DFT results

BaMgAsH [P4/nmm] by PBEsol → mean atomic volume 22.2 Å3/atom
Y6Ga2CN [P4/mmm] by SevenNet-0 (machine-learned potential) → mean atomic volume 22.5 Å3/atom
SnPb<sub>4</sub>S<sub>3</sub>Se<sub>2</sub> [I4/mmm] by LDA → mean atomic volume 26.2 Å3/atom
PdCuPSeS [Cmc2<sub>1</sub>] by BEEF-vdW → mean atomic volume 18.6 Å3/atom
Hf<sub>4</sub>SnS<sub>9</sub>Se [P3m1] by rev-vdW-DF2 → mean atomic volume 22.5 Å3/atom
YCuSi [P4/nmm], under 1.5 GPa pressure by r2SCAN → mean atomic volume 18.1 Å3/atom [experiment: YCuSi (P63/mmc) at ambient pressure: volume = 18.49 Å³/atom (diffraction)]
chalcopyrite CuBSe<sub>2</sub> [I-42d], +1% biaxial strain parallel to (100) by HSE06 → mean atomic volume 17.1 Å3/atom
D022 NbAl<sub>3</sub> [I4/mmm] by WC → mean atomic volume 15.7 Å3/atom
Pt<sub>5</sub>LiAg<sub>2</sub> [I4/mmm], +1.5% biaxial strain parallel to (001) by PBEsol → mean atomic volume 15.1 Å3/atom
V<sub>3</sub>Mn<sub>2</sub>ReCo<sub>3</sub>Pt<sub>3</sub> [P-1] by PBEsol (remark: doubtful) → mean atomic volume 12.5 Å3/atom
UNi2In [Fm-3m] by r2SCAN → mean atomic volume 16.5 Å3/atom
MnFe<sub>5</sub>CoGe [Cm] by r2SCAN (remark: doubtful) → mean atomic volume 11.9 Å3/atom
MnCo<sub>4</sub>Pt [P2/m], +4.5% [100] uniaxial strain by MACE-MPA-0 (machine-learned potential) → mean atomic volume 12.7 Å3/atom
θ-Al<sub>2</sub>Cu [I4/mcm], -1.5% [100] uniaxial strain by PBEsol → mean atomic volume 14.5 Å3/atom [experiment: unstrained Al2Cu (I4/mcm): volume = 14.96 Å³/atom (diffraction)]
simple hexagonal Si [P6/mmm], initial space group Cmcm by PBEsol+D3 → mean atomic volume 14.6 Å3/atom [experiment: Si (Fd-3m): volume = 20.02 Å³/atom (diffraction)]
Cs<sub>2</sub>RbAsF<sub>6</sub> [Fm-3m] by N12-SX → mean atomic volume 21.2 Å3/atom
PbHgZnTe<sub>3</sub> [I4mm], under 2 GPa pressure by PET-MAD-S 1.6 (machine-learned potential) → mean atomic volume 28.1 Å3/atom
CdSnZn<sub>2</sub>O<sub>4</sub> [Pmm2] by PBEsol → mean atomic volume 15.9 Å3/atom
Sb2S3 [R-3c], at 1.5 GPa by HSE06 → mean atomic volume 26.5 Å3/atom [experiment: Sb2S3 (Pnma) at ambient pressure: volume = 24.41 Å³/atom (diffraction)]
Al<sub>2</sub>CO [R-3m] by r2SCAN → mean atomic volume 9.9 Å3/atom
Ta<sub>3</sub>BC<sub>3</sub> [Imm2] by BEEF-vdW → mean atomic volume 10.6 Å3/atom
Ca<sub>2</sub>Rh<sub>3</sub>Pt [R-3m], under 2.5 GPa pressure by PET-OMat-S (machine-learned potential) → mean atomic volume 17.9 Å3/atom
La<sub>4</sub>Ni<sub>6</sub>Au<sub>2</sub>SiGe<sub>7</sub> [I-42m] by r2SCAN → mean atomic volume 17.8 Å3/atom
Mg2NbN3 [Cmce] by PBEsol → mean atomic volume 12.4 Å3/atom